Simulation summary

Calculations on tetragonal ErNbO4 (erbium niobate) in I-4m2, #119 with PBE yield an a-axis length of 4.023 Å, a c of 11.03 Å, a density of 6.030 g cm⁻³ and an average nearest-neighbor distance ⟨dNN⟩ of 2.022 Å.
Calculations on cubic K2CuBiBr6 in Fm-3m, #225 (at 2 GPa) with PBE yield a lowest Γ-point phonon frequency excluding acoustic modes (imaginary reported as negative) of -46.10 cm^-1.
Calculations on cubic ErYInCd in F-43m, #216 with r2SCAN yield a net spin moment of 0.76 μB/atom.
Calculations on TaVCN in R3m with PBEsol yield a density of states within about 0.2 eV of the Fermi energy of 0.417 states/eV per atom and an average Fermi velocity of 4.746 10⁵ m/s.
With PET-OMat-S (machine-learned potential), we obtain for rhombohedral HfZr4C2N3 in R-3m, #166 (+2.4% uniaxial deformation along [0001]) a cell volume per atom of 12.6 Å3/atom.
Calculations on tetragonal LiSc in P4/nmm, #129 (50% unlike-species pairs, P4/nmm ordering) with r2SCAN+D3(BJ) yield a density of states within about 0.2 eV of the Fermi energy of 1.180 states/eV per atom and a total energy with respect to the P4/nmm configuration with 17% unlike-atom pairs of 97.25 meV atom⁻¹.
Calculations on monoclinic ordered Ga0.875Al0.125P0.375As0.625 in Cm, #8 with PBE0@PBE yield a computed band gap of 2.45 eV.
With r2SCAN, we obtain for Ta3V3B8 in Cm (-3.6% biaxial strain in the (001) plane) a density of states within about 0.4 eV of the Fermi energy of 0.327 states/eV per atom, a total energy per atom referenced to zero strain of 53.67 meV atom⁻¹ and a mean biaxial stress (tension positive) of -26.11 GPa.
Calculations on TiO2-II in Pbcn (-3% uniaxial strain along [010]) with r2SCAN (remark: doubtful) yield a conduction-band effective mass of 2.03 m₀. As measured, unstrained TiO2 (anatase, I41/amd) has an electron mass of 1 m_e (smallest effective mass, slightly oxygen-deficient).
Calculations on rhombohedral ordered AlIn0.5Ga0.5O3 in R3, #146 (ε_biax = -2% in the (0001) plane) with PBE (remark: doubtful) yield a hole conductivity effective mass (directional harmonic mean) of 3.663 m₀.
Calculations on rhombohedral bismuth with PW91 yield a cell volume per atom of 37.1 Å3/atom. Experimentally, it has a volume of 35.39 Å³/atom (diffraction).
With rVV10, we obtain for MgGe2TiO5 in P3m1 (at 0.5 GPa) an a-axis length of 3.130 Å, a c of 14.96 Å, a density of 3.890 g cm⁻³, an average nearest-neighbor distance ⟨dNN⟩ of 1.991 Å and an average Ti-site bond length (6 nearest neighbors) of 2.029 Å.
With PBEsol, we obtain for rhombohedral AgNbS3 in R3c, #161 an a-axis length of 6.341 Å, a c of 16.90 Å, a density of 5.029 g cm⁻³ and an average nearest-neighbor distance ⟨dNN⟩ of 2.366 Å.
With revTPSS, we obtain for orthorhombic Nb2Se5 in Pmm2, #25 a density of states within about 0.4 eV of the Fermi energy of 0.461 states/eV per atom.
With PET-OMat-S (machine-learned potential), we obtain for monoclinic SrZrZn4Sb4 in P2/m, #10 (ε_biax = +1.5% in the (001) plane) a cell volume per atom of 25.7 Å3/atom.
Calculations on γ-In2Se3 in P61 with PET-OMAD-S (machine-learned potential) yield a cell volume per atom of 28.6 Å3/atom. Measurements on In2Se3 (P61) find a volume of 28.22 Å³/atom (diffraction).
With PBEsol, we obtain for tetragonal Rb2FCl in P4/mmm, #123 a density of 3.141 g cm⁻³, an average nearest-neighbor distance ⟨dNN⟩ of 3.099 Å, an a-axis length of 4.383 Å, a c of 6.202 Å and an average Rb-site bond length (6 nearest neighbors) of 3.100 Å.
With PBE, we obtain for Li4CaB2O6 in Pnnm (-1.5% biaxial strain in the (100) plane) (remark: doubtful) a hole conductivity effective mass (directional harmonic mean) of 6.293 m₀.
With PBE, we obtain for cubic SnS2 (tin disulfide) in Fd-3m, #227 (ε_biax = -0.5% in the (001) plane) (remark: without LO-TO splitting) a maximum zone-center phonon frequency (no LO-TO splitting) of 305 cm^-1. In the lab, unstrained SnS2 (P-3m1) shows a highest zone-centre phonon of 339 cm⁻¹ (single crystal, room-temperature far-infrared reflectivity).
Calculations on Sn2S3Se in P3m1 with PBE+D3(BJ) yield an enthalpy of formation of -0.48 eV atom⁻¹.
Calculations on CoCuGeSi in Pm (+1.6% uniaxial strain along [010]) with r2SCAN yield a computed band gap of 0.00 eV.
With LDA, we obtain for CdI2-type hafnium disulfide a computed band gap of 0.59 eV. As measured, HfS2 (P-3m1) has a band gap of 2.06 eV (20 K, transmittance and thermoreflectance).
Calculations on hexagonal ordered Mo0.5W0.5S2 in P-6m2, #187 (ε_biax = +1.6% in the (0001) plane) with rev-vdW-DF2 yield a cell volume per atom of 18.4 Å3/atom.
Calculations on orthorhombic Cd3SSeTe in Imm2, #44 (ε_biax = -1% in the (001) plane) with Stillinger-Weber (force field) yield a cell volume per atom of 28.3 Å3/atom.